Within r2SCAN+D3(BJ), B1 caesium bromide is found to have a formation energy from the elements of -2.18 eV per atom. As measured, CsBr (Pm-3m) has a formation enthalpy of -406 kJ/mol (298 K). Within DFT (LDA), Nb4AsP3 (C2) is found to have a volume of 15.6 A^3/atom. Within DFT-PBEsol, MgZn2O3 (P3m1) (at 8 GPa) is found to have a volume of 11.3 A^3/atom. hexagonal trisodium antimonide (P63/mmc) (+1.6% isotropic strain within the (0001) plane) was studied in DFT-PBE, where its min. optical phonon freq. at Γ (imag. as negative) equals 43.32 cm-1. cubic monostrontium ruthenate was studied in DFT-PBE, where its magnetic moment equals 0.42 μB per atom. In the lab, SrRuO3 (orthorhombic distorted perovskite (GdFeO3 type), Pnma) shows a saturation moment per atom of 0.28 μB (high-field magnetization). HgZn3Se2Te2 (Pmm2) was studied in DFT-PBEsol, where its volume equals 26.7 A^3/atom. nickel was studied in PW91, where its θD^el equals 478.0 K. Experimentally, it has a Debye temperature of 450 K (calorimetric, low-temperature limit). TaVO5 (P2/m) (+2% isotropic strain within the (001) plane) was studied in GLLB-SC, where its theoretical VBM–CBM gap equals 1.92 eV. FeRhNi2 (Pmm2) (same cell size and shape as FeCoNi2) was studied in optB86b-vdW, where its DOS near EF (about ±0.2 eV) equals 1.001 states/eV per atom, its DOS spin polarization near EF equals -7.90 % and its largest atomic spin magnetic moment equals 2.748 μ_B. Sn6PbSi3 (Cm) was studied in DFT-r2SCAN, where its formation energy from the elements equals 0.14 eV per atom. Within DFT-PBE, ScCo4Si (P-6m2) (+2.4% biaxial strain in the (0001) plane, other dimensions held) is found to have a magnetic moment of 0.72 μB per atom. NaLuSe2 (R-3m) was studied in DFT-PBE, where its min. optical phonon freq. at Γ (imag. as negative) equals 101.9 cm-1. Within DFT-PBEsol, Sn3GeSi8 (Cm) is found to have a cell parameter a of 15.00 Å, a lattice parameter b of 4.028 Å, a c-axis lattice parameter of 9.678 Å, a ρ_calc of 3.859 g cm⁻³, an average nearest-neighbor distance ⟨dNN⟩ of 2.420 Å and a lattice angle β of the conventional cell of 106.0 degrees. Li2GeTeO6 (R3) (+2% isotropic strain within the (0001) plane) was studied in HSEsol, where its theoretical VBM–CBM gap equals 2.91 eV. In experiments on unstrained Li2GeTeO6 (R3), the band gap is 4.65 eV (powder, diffuse reflectance). ScGaN2 (P3m1) was studied in PW91, where its me* equals 0.25 m_e. Sc2InAl2N5 (C2/m) (+1% (010) biaxial strain, out-of-plane dimension fixed) was studied in DFT-PBEsol, where its average nearest-neighbor distance ⟨dNN⟩ equals 2.114 Å, its shortest Sc nearest-neighbour distance equals 2.131 Å and its d_max from Sc to its first coordination shell equals 2.391 Å. Within MACE-MPA-0 (machine-learned potential), Hf3ZrO8 (P1) (remark: without LO-TO splitting) is found to have a highest Γ-point phonon frequency of 694 cm-1. CdSnS2 (P4mm) was studied in optB88-vdW, where its formation energy from the elements equals -0.48 eV per atom. rhombohedral potassium niobium oxide was studied in DFT-PBE (remark: doubtful: it includes the strain energy of another functional's geometry), where its formation energy from the elements equals -2.54 eV per atom. Measurements on KNbO3 (orthorhombic perovskite, Amm2) find a formation enthalpy of -1336 kJ/mol, or -2.769 eV/atom (powder, 298 K, oxide melt solution calorimetry with thermochemical cycle). Ge3Si3N8 (Cc) (-1% isotropic strain within the (100) plane) was studied in HSE06@PBE, where its theoretical VBM–CBM gap equals 4.98 eV. Within rev-vdW-DF2, Ge5HfN8 (I-4) is found to have a me* of 0.20 m_e. An ultrathin sheet of TaWS3Se (uniaxial ΔL/L0 = -1% along the in-plane direction orthogonal to a shortest lattice vector) was studied in r2SCAN+rVV10, where its theoretical VBM–CBM gap equals 0.00 eV. rock-salt LiCl (Fm-3m) (-2% biaxial strain in the (001) plane) was studied in DFT-r2SCAN (remark: doubtful), where its average nearest-neighbor distance ⟨dNN⟩ equals 2.490 Å, its shortest Li nearest-neighbour distance equals 2.490 Å, its d_max from Li to its first coordination shell equals 2.587 Å and its (001) out-of-plane strain equals 1.803 %. Within GW (G0W0 from PBE), hexagonal boron nitride (-1.5% isotropic strain within the (0001) plane) is found to have a theoretical VBM–CBM gap of 5.24 eV. Experiment gives unstrained BN (hexagonal, P63/mmc) a band gap of 5.8 eV (direct). Within PET-OMAD-S (machine-learned potential), HgZn3Se4 (P3m1) is found to have a C44 of 19.60 GPa, a Poisson's ratio (Voigt–Reuss–Hill average) of 0.325, a vL (polycrystal) of 3.757 km s⁻¹, a S-wave velocity of the polycrystalline material of 1.912 km s⁻¹ and a θD^el of 221.6 K. Within GFN1-xTB (tight binding), NbWS3Se (P3m1) (-1.6% isotropic strain within the (0001) plane) is found to have a DOS near EF (about ±0.2 eV) of 0.749 states/eV per atom, an E_strain of 4.846 meV atom⁻¹ and an average in-plane stress (tensile positive) of -3.087 GPa. OsAgS3 (R3c) (+2% biaxial strain in the (0001) plane) was studied in WC, where its volume equals 17.6 A^3/atom. Cu2V3TaO8 (R-3m) was studied in DFT-r2SCAN, where its magnetic moment equals 0.43 μB per atom. GeScSbSe4 (I-4m2) was studied in DFT-PBEsol, where its cell parameter a equals 5.554 Å, its c-axis lattice parameter equals 10.94 Å, its ρ_calc equals 5.464 g cm⁻³, its average nearest-neighbor distance ⟨dNN⟩ equals 2.723 Å, its shortest Ge nearest-neighbour distance equals 2.778 Å and its d_max from Ge to its first coordination shell equals 2.822 Å. L12 Fe3Pt (Pm-3m) was studied in SevenNet-0 (machine-learned potential) (remark: without LO-TO splitting), where its highest Γ-point phonon frequency equals 220 cm-1. CaGa2 (P6/mmm) was studied in PET-OMat-S (machine-learned potential) (remark: doubtful: it relaxed to a cell whose proportions differ from the given one's by over 8%), where its formation energy from the elements equals -0.48 eV per atom. In experiments on CaGa2 (P63/mmc), the formation enthalpy is -116 kJ/mol (give or take 0.05, at 298 K, by liquid-gallium solution calorimetry). Within DFT-HSE06, Na2H2OS (Pm) (+1.6% uniaxial strain along [001]) is found to have a theoretical minimum direct band gap of 4.688 eV.